{"compound": "Ag3Hg2", "space_group": "C2/m, no. 12", "system": "using the Au2Ag3 cell parameters", "method": "r²SCAN+D3(BJ)+SOC", "theoretical band-gap energy [eV]": 0.00}
{"compound": "CdHgMn2Te4", "space_group": "P3m1, no. 156", "method": "r²SCAN", "remark": "not the ground state", "frequency of the lowest Γ-point optical mode (negative values denote imaginary frequencies) [cm-1]": 20.11}
{"compound": "Ge2HfO8Zr", "space_group": "Cm, no. 8", "method": "r²SCAN", "volume per atom [Å³ per atom]": 12.2}
{"compound": "Si7Sn", "space_group": "I-42m, no. 121", "system": "-3% (001) biaxial strain", "method": "PBEsol on HSE06 bands + spin-orbit coupling", "remark": "doubtful", "orientation-averaged electron mobility at 300 K [cm² V⁻¹ s⁻¹]": 1830, "average electron mobility in the strained plane at 300 K [cm² V⁻¹ s⁻¹]": 1470, "electron mobility μ_⊥ (perpendicular to the strained plane, T = 300 K) [cm² V⁻¹ s⁻¹]": 2550, "μ_p at 300 K (isotropic average) [cm² V⁻¹ s⁻¹]": 2530, "⟨μ_h⟩ in the strained plane (300 K) [cm² V⁻¹ s⁻¹]": 2485, "out-of-plane hole mobility at 300 K (normal to the strain plane) [cm² V⁻¹ s⁻¹]": 2620}
{"compound": "TaOs2In", "space_group": "Fm-3m", "method": "PBEsol", "ν_H": 0.296, "polycrystalline P-wave velocity [km s⁻¹]": 5.005, "polycrystalline transverse sound velocity [km s⁻¹]": 2.694, "elastic Debye temperature θ_D [K]": 355.6}
{"compound": "CsZnTlF4", "space_group": "I4mm", "system": "+3% uniaxial strain along [001]", "method": "LDA", "strain-induced change in total energy [meV/atom]": 1.863, "uniaxial stress (tension positive) [GPa]": 1.133}
{"compound": "UNI", "space_group": "P4/nmm", "method": "rVV10+SOC", "total magnetic moment per atom [μB/atom]": 0.57}
{"compound": "InAl3As2Sb2", "space_group": "R3m", "system": "+1.5% biaxial strain in the (0001) plane", "method": "LDA", "volume per atom [Å³ per atom]": 27.2}
{"compound": "Ca2NiPdZn", "space_group": "Imm2, no. 44", "system": "at 5 GPa", "method": "r²SCAN", "maximum first-shell bond length around palladium [Å]": 2.944, "volume change [%]": -6.370}
{"compound": "Al3BP3As", "space_group": "Pmm2", "method": "HSE03+SOC", "theoretical band-gap energy [eV]": 1.08}
{"compound": "CrVO4-type InO4P", "experiment": "volume 11.75 Å³/atom (diffraction)", "method": "PBEsol+D3", "remark": "doubtful: it relaxed to a cell whose proportions differ from the given one's by over 8%", "volume per atom [Å³ per atom]": 11.1}
{"compound": "Mg2OS", "space_group": "Pmmn, no. 59", "method": "r²SCAN+D3(BJ)", "theoretical band-gap energy [eV]": 3.91}
{"compound": "C2N2NbZr3", "space_group": "P-6m2, no. 187", "method": "PET-OMAD-S (machine-learned potential)", "bulk modulus B_0 [GPa]": 236}
{"compound": "Cl4K2S", "space_group": "I4/mmm, no. 139", "method": "WC", "frequency of the lowest Γ-point optical mode (negative values denote imaginary frequencies) [cm-1]": 50.41}
{"compound": "Al2Br3Cl2I", "space_group": "P1, no. 1", "method": "MACE-MPA-0+D3(BJ) (machine-learned potential)", "G_VRH [GPa]": 9.51, "Hill-averaged Young's modulus [GPa]": 24.19, "Γ-point frequency of the computational cell's topmost phonon branch [cm-1]": 391.0, "mixing enthalpy with respect to P1 AlClBr2 and P1 AlClI2 [meV/atom]": 4.946, "ν_H": 0.272}
{"compound": "Ta3W2", "space_group": "I4/mmm, no. 139", "method": "PET-OMat-S (machine-learned potential)", "remark": "without LO-TO splitting", "ω_max(Γ) [cm-1]": 174}
{"compound": "AlCd2LiS4", "space_group": "I-42m, no. 121", "method": "r²SCAN", "remark": "without LO-TO splitting", "ω_max(Γ) [cm-1]": 432}
{"compound": "Ag2GeSTe2", "space_group": "Cmc21, no. 36", "method": "HSEsol", "volume per atom [Å³ per atom]": 26.9}
{"compound": "AlC2Ta3 MAX phase", "method": "TM", "mean density of states in a window of roughly ±0.4 eV centred on E_F [states/eV per atom]": 0.184}
{"compound": "ScLa2", "space_group": "C2/c", "method": "MS2", "remark": "doubtful: it includes the strain energy of another functional's geometry", "formation energy per atom [eV/atom]": 0.07}
{"compound": "Br6Cs2Hf", "space_group": "R-3m, no. 166", "experiment": "Br6Cs2Hf (Fm-3m): formation enthalpy -1793 kJ/mol (298 K)", "method": "PBEsol", "formation energy per atom [eV/atom]": -1.84}
{"compound": "AlCuNiW", "space_group": "F-43m, no. 216", "method": "EAM (force field)", "frequency of the lowest Γ-point optical mode (negative values denote imaginary frequencies) [cm-1]": 176.0}
{"compound": "Ta3GaC", "space_group": "Cmcm", "method": "PET-OMAD-S (machine-learned potential)", "remark": "without LO-TO splitting", "ω_max(Γ) [cm-1]": 700}
{"compound": "AuZn5", "space_group": "P-62m, no. 189", "method": "r²SCAN", "lattice constant a [Å]": 4.787, "c [Å]": 4.386, "D_calc [g/cc]": 9.996, "nearest-neighbor distance averaged over all atoms [Å]": 2.706, "shortest Au–neighbor distance in the first coordination shell [Å]": 2.735, "maximum first-shell bond length around gold [Å]": 2.764}
{"compound": "Al5IrTi2", "space_group": "C222, no. 21", "method": "WC", "mean density of states in a window of roughly ±0.2 eV centred on E_F [states/eV per atom]": 0.523}
{"compound": "H5KRb4", "space_group": "R-3m, no. 166", "method": "r²SCAN", "ε_s": 7.5}
{"compound": "Mg3Se2Te2Zn", "space_group": "Amm2, no. 38", "method": "PET-OMAD-S (machine-learned potential)", "frequency of the lowest Γ-point optical mode (negative values denote imaginary frequencies) [cm-1]": 36.87}
{"compound": "AsLaPt", "space_group": "I41md, no. 109", "system": "+3% (110) biaxial strain", "method": "OFR2", "theoretical band-gap energy [eV]": 0.00}
{"compound": "BaMg2S3", "space_group": "Immm, no. 71", "method": "PET-OMat-S (machine-learned potential)", "remark": "without LO-TO splitting", "ω_max(Γ) [cm-1]": 330}
{"compound": "O4TaW", "space_group": "P-421m, no. 113", "method": "PBEsol", "bulk modulus B_0 [GPa]": 279}
{"compound": "CuLa3Se7Sn", "space_group": "P63, no. 173", "system": "uniaxial strain ∥ [11-20]: -3%", "method": "PET-MAD-S 1.6+D3(BJ) (machine-learned potential)", "remark": "doubtful", "frequency of the lowest Γ-point optical mode (negative values denote imaginary frequencies) [cm-1]": 14.10}
{"compound": "HfSSe", "space_group": "P3m1, no. 156", "system": "-2% (0001) biaxial strain", "method": "HSE12s", "theoretical band-gap energy [eV]": 0.65}